Computed values

Q: What does PBE give for Fe2CoNi in Cm?
A: The a is 8.394 Å, the lattice parameter b is 2.503 Å, the unit-cell parameter c is 4.377 Å, the ρ is 8.393 g cm⁻³, the average nearest-neighbor distance is 2.481 Å and the cell angle beta (conventional cell) is 99.43 degrees.

Q: What does PBE give for Mg2 O4 Si1 in Fd-3m?
A: The a is 8.149 Å, the ρ is 3.454 g cm⁻³, the average nearest-neighbor distance is 1.797 Å, the shortest Si–X distance (X in the first shell) is 1.681 Å and the first-shell Si bond distance (max.) is 1.681 Å.
When it is measured, a = 8.063 Å (diffraction) and the density is 3.563 g/cm³ (γ (ringwoodite), 298 K).

Q: What does B3LYP give for HfSnO4 in P-4m2?
A: The calculated minimum direct band gap is 3.717 eV.

Q: What does MACE-MPA-0 (machine-learned potential) give for Li2PbNAs in P4/mmm?
A: The polycrystalline shear modulus in the Voigt-Reuss-Hill approximation is 27.15 GPa, the aggregate Young's modulus Y (VRH) is 70.63 GPa, the elastic stiffness coefficient c11 is 111.4 GPa, the elastic stiffness coefficient c12 is 58.38 GPa, the elastic stiffness coefficient c13 is 26.24 GPa and the elastic stiffness coefficient c33 is 96.19 GPa.

Task: estimate the r2SCAN result for Hf1 O6 Ru1 Sr2 in P4/mmm (pressure: 5 GPa).
Answer: magnetization M 0.20 μB/atom

Q: What does PBE give for Ge5S2Se3 in Immm?
A: The volume is 21.9 Å³/atom.

Task: estimate the PBE result for Pb2 Se2 Sn1 Te1 in I4mm (remark: doubtful: the gap is so narrow that the bands may be inverted).
Answer: electron band mass 0.17 m_0

Q: What does r2SCAN give for Ge1 Si1 Ti1 in F222?
A: The DOS near E_F (about ±0.2 eV) is 0.337 states/eV per atom.

Q: What does HSE06@PBE give for a sheet of Bi2 Te3?
A: The calculated band gap is 1.36 eV.

Task: estimate the LDA result for Cu3 Ni1 Pt1 in R3m ((0001) in-plane biaxial strain of +1%).
Answer: DOS near E_F (about ±0.2 eV) 0.788 states/eV per atom, DOS spin polarization near E_F -37.18 % and largest on-site spin moment 0.351 μB

Task: estimate the PBEsol result for zinc-blende Si0.5Ge0.5 in F-43m ((001) in-plane biaxial strain of +0.75%) (remark: without LO-TO splitting).
Answer: top zone-centre optical mode 402 cm-1
In experiments on Si0.5Ge0.5 (diamond-type random alloy, Fd-3m), the highest zone-centre phonon is 490 cm⁻¹ (film, 300 K, Raman scattering).

Task: estimate the PBE result for a sheet of Cd1 F2 (ε_xx = +3.2%, other strain components zero, x ∥ shortest lattice vector) (remark: without LO-TO splitting).
Answer: top zone-centre optical mode 297 cm-1

Task: estimate the PBEsol result for Au3 Cu4 Pd1 Sn4 in Amm2 (ε_[100] = -2.25%, uniaxial) (remark: doubtful).
Answer: elastic strain energy 4.345 meV per atom

Q: What does PBE give for Al3 Ga2 In1 Sb6 in Cm (remark: doubtful: it includes the strain energy of another functional's geometry)?
A: The formation enthalpy is -0.16 eV per atom.

Q: What does PBEsol give for Pb2MgS2Se in P-3m1 (on the lattice of Pb2CdS2Se)?
A: The calculated band gap is 0.43 eV.

Task: estimate the rev-vdW-DF2 result for ordered NbS1.5Te0.5 in P3m1.
Answer: DOS near E_F (about ±0.2 eV) 0.997 states/eV per atom

Task: estimate the r2SCAN result for normal spinel Fe2TiO4.
Answer: DOS near E_F (about ±0.4 eV) 0.434 states/eV per atom, DOS spin polarization near E_F -100 % and largest on-site spin moment 3.645 μB
Experimentally, Fe2TiO4 (phase not stated) has an ordered moment of 4.2 μB (for Fe, 4.2 K).

Q: What does PBEsol give for O1 Zn1 (uniaxial [11-20] strain of +1%, laterally clamped)?
A: The elastic strain energy is 0.636 meV per atom and the longitudinal stress in uniaxial tension (+) or compression (−) is 2.015 GPa.

Task: estimate the PBE+D3(BJ) result for InAlO3 in R32 (+0.5% biaxial strain in the (0001) plane).
Answer: calculated minimum direct band gap 2.821 eV

Q: What does TPSS give for CeVO3 in Pm-3m (remark: doubtful)?
A: The magnetization M is 0.59 μB/atom.

Q: What does PBEsol give for Ba1 O6 Sr1 Ta2 in Amm2 (remark: doubtful)?
A: The density of states at the Fermi energy is 0.253 states/eV per atom.

Q: What does PBEsol give for Ag1 Cu1 Mn2 Sb2 in P-4m2 ((001) in-plane biaxial strain of -0.75%)?
A: The magnetization M is 0.00 μB/atom.

Q: What does r2SCAN give for Al3 As3 In2 N2 in R3m?
A: The ρ is 4.787 g cm⁻³, the average nearest-neighbor distance is 2.242 Å, the a is 3.784 Å, the unit-cell parameter c is 47.29 Å and the average of the 4 shortest interatomic distances from the N site is 2.196 Å.

Task: estimate the LDA result for antifluorite Rb2Se in Fm-3m (at 2 GPa).
Answer: calculated minimum direct band gap 2.463 eV

Task: estimate the PBEsol result for Ba1 Ca1 O8 W2 in I-4 ((001) in-plane biaxial strain of -0.5%).
Answer: calculated band gap 4.24 eV

Q: What does LDA give for Mo1 Se4 Ta1 in P-6m2 ((0001) in-plane biaxial strain of +2%)?
A: The DOS near E_F (about ±0.2 eV) is 0.434 states/eV per atom.

Task: estimate the LAK result for La2 O4 Pt1 in I4/mmm (pressure: 2 GPa).
Answer: volume 15.3 Å³/atom

Task: estimate the r2SCAN result for Hf2 O8 Si1 Sn1 in Pm.
Answer: formation enthalpy -3.04 eV per atom

Q: What does PBE give for a sheet of ordered W0.5Mo0.5S2 (-0.75% in-plane uniaxial strain perpendicular to the shortest lattice vector)?
A: The E_vac − E_VBM is 5.79 eV.

Task: estimate the GLLB-SC result for Mg1 S4 Te2 Zn5 in P3m1.
Answer: electron band mass 0.19 m_0

Q: What does PBE+D3(BJ) give for N2 Sn1 Zn1 in P-6m2?
A: The DOS near E_F (about ±0.2 eV) is 0.265 states/eV per atom.

Task: estimate the PBE result for Mo4 N6 Ti1 Zr1 in P3m1.
Answer: volume 10.4 Å³/atom